Calculations on Ca2MgO3 (Immm) (at 1.5 GPa) with mBEEF yield a cell volume per atom of 12.5 Å³ per atom.
With HSE06, we obtain for KH2PO3S (Cm, No. 8) a cell volume per atom of 14.8 Å³ per atom. As measured, it has a volume of 14.40 Å³/atom (293 K, diffraction).
With r2SCAN, we obtain for CdHe2HfF6 (Fm-3m, No. 225) a cell volume per atom of 15.0 Å³ per atom.
Calculations on SnCdSe2 (P4/mmm, No. 123) with BEEF-vdW yield a cell volume per atom of 26.5 Å³ per atom.